Computed values

Crystal & Symmetry & System & Method & Volume [Å³/atom] & experimental value \\
\hline
STeW & P-6m2 & - & DFT-LDA & 20.4 & - \\
CMgN2 & Pnma & - & N12 & 10.3 & - \\
InPd3Sr2 & R-3m & - & GGA-PBEsol & 21.2 & - \\
BaGa4S4Se4Sr & C222 & at 4 GPa & PET-OMAD-S (machine-learned potential) & 23.3 & - \\
Ag2BaCaCu2 & P-3m1 & - & GGA-PBEsol & 23.0 & - \\
Ag2GaInO4 & R-3m & 2 + 2 superlattice & PET-OMAD-S+D3(BJ) (machine-learned potential) & 13.0 & - \\
Al2GaInP4 & Cm & - & HSE & 21.7 & - \\
BNi2 & I4/mcm & at 8 GPa & DFT-LDA & 8.1 & BNi2 (I4/mcm) at ambient pressure: volume 8.82 Å³/atom (diffraction) \\
NbO2 & C2/m & - & DFT-LDA & 12.7 & NbO2 (I41/a): volume 11.69 Å³/atom (diffraction) \\
Cd2SSe & Pmn21 & - & Stillinger-Weber (force field) & 26.2 & - \\
C2NZr3 & I4/mmm & - & r2SCAN+rVV10+SOC & 12.7 & - \\
AlGa3Y2Zn4 & C222 & - & GGA-PBEsol & 17.6 & - \\